{"compound": "rhombohedral AlBNSb", "space_group": "R3m", "system": "(11-20) slab, 6.8 Å slab", "method": "DFT (LDA)", "ionization potential [eV]": 4.5}
{"compound": "trigonal InGa2PAs2", "space_group": "P3m1", "system": "(11-20) slab, 8.2 Å slab", "method": "PBE0", "ionization potential [eV]": 5.8}
{"compound": "monoclinic SnSi3", "space_group": "C2/m", "system": "(110) slab, hydrogen-terminated film, 3.9 Å thick", "method": "DFT-PBE", "ionization potential [eV]": 5.7}
{"compound": "wurtzite CdTe", "space_group": "P63mc", "system": "(10-10) surface, 4.0 Å film", "method": "PW91", "ionization potential [eV]": 5.3, "experiment": "CdTe (F-43m): ionisation energy 5.78 eV"}
{"compound": "rhombohedral sodium bismuth sulfide", "space_group": "R-3m", "system": "(11-20) slab, 4.0 Å slab", "method": "DFT-HSE06", "ionization potential [eV]": 5.4}
{"compound": "SnGeO4", "system": "(001)-cut slab, film thickness ca. 8 Å, Miller indices {101} in the underlying tetragonal lattice, Se substitution at the outermost O positions", "method": "DFT-PBEsol", "ionization potential [eV]": 5.3}
{"compound": "tetragonal magnesium tantalate", "space_group": "P4_2/mnm", "system": "(001) slab, 13.8 Å slab", "method": "DFT-PBEsol", "ionization potential [eV]": 7.4}
{"compound": "tetragonal WRuO4", "space_group": "P-42_1m", "system": "(001) slab, 17.0 Å slab", "method": "DFT-PBEsol", "ionization potential [eV]": 5.3}
{"compound": "rhombohedral In4GaAs5", "space_group": "R3m", "system": "(11-20) slab, 8.5 Å slab", "method": "DFT-r2SCAN", "ionization potential [eV]": 5.2}
{"compound": "hexagonal lanthana", "space_group": "P-3m1", "system": "(0001) slab, 12.1 Å slab", "method": "PBEsol+D3(BJ)+SOC", "ionization potential [eV]": 5.5}
{"compound": "CsGeBr2Cl", "space_group": "Cm", "system": "(010) surface, 16.0 Å film", "method": "DFT-r2SCAN", "ionization potential [eV]": 5.8}
{"compound": "trigonal GeC5", "space_group": "P3m1", "system": "(11-20) slab, 8.3 Å slab", "method": "DFT-PBEsol", "ionization potential [eV]": 4.9}
{"compound": "rhombohedral Sb2Se2Te", "space_group": "R-3m", "system": "isolated sheet, 2 ML", "method": "PBEsol+D3", "ionization potential [eV]": 5.1}
{"compound": "monoclinic HfSnO4", "space_group": "P2_1/m", "system": "(010) slab, 3.5 Å slab", "method": "DFT-PBE", "ionization potential [eV]": 7.8}
{"compound": "rhombohedral InGaSe2", "space_group": "R3m", "system": "isolated sheet, 1 layer thick", "method": "DFT (LDA)", "remark": "doubtful", "ionization potential [eV]": 6.2}
{"compound": "low cristobalite (silica)", "system": "(001) slab, 7.0 Å slab", "method": "PW91", "ionization potential [eV]": 8.1, "experiment": "SiO2 (amorphous): ionisation energy 9.4 eV"}
{"compound": "orthorhombic Mg5ZnO6", "space_group": "Cmmm", "system": "(010) slab, 12.7 Å slab", "method": "DFT (LDA)", "ionization potential [eV]": 4.6}
{"compound": "beta-silicon carbide", "system": "(110) slab, hydrogen-terminated film, 15.4 Å thick", "method": "HSE06@PBE", "ionization potential [eV]": 5.7}
{"compound": "orthorhombic InGaN2", "space_group": "Pmc2_1", "system": "(010) slab, 5.8 Å slab", "method": "DFT-PBE", "ionization potential [eV]": 5.2}
{"compound": "rhombohedral cadmium chloride", "space_group": "R-3m", "system": "isolated sheet, 5 ML", "method": "r2SCAN+D3(BJ)", "ionization potential [eV]": 8.3}
{"compound": "SnSi2Ge3", "space_group": "I-4m2", "system": "(100) surface, 6.1 Å film, hydrogen-capped", "method": "optB86b-vdW", "ionization potential [eV]": 4.6}
{"compound": "KO3Cl phase II", "system": "(11-20) slab, 11.4 Å slab", "method": "DFT-PBEsol", "ionization potential [eV]": 6.5}
{"compound": "rhombohedral molybdenum disulphide", "system": "isolated sheet, 2 ML", "method": "r2SCAN+rVV10", "remark": "doubtful", "ionization potential [eV]": 5.7, "experiment": "MoS2 (2H monolayer, P63/mmc): ionisation energy 6.02 eV (monolayer, UPS)"}
{"compound": "orthorhombic Cd3SSeTe", "space_group": "Imm2", "system": "(100) slab, 8.9 Å slab", "method": "DFT-PBE", "ionization potential [eV]": 5.4}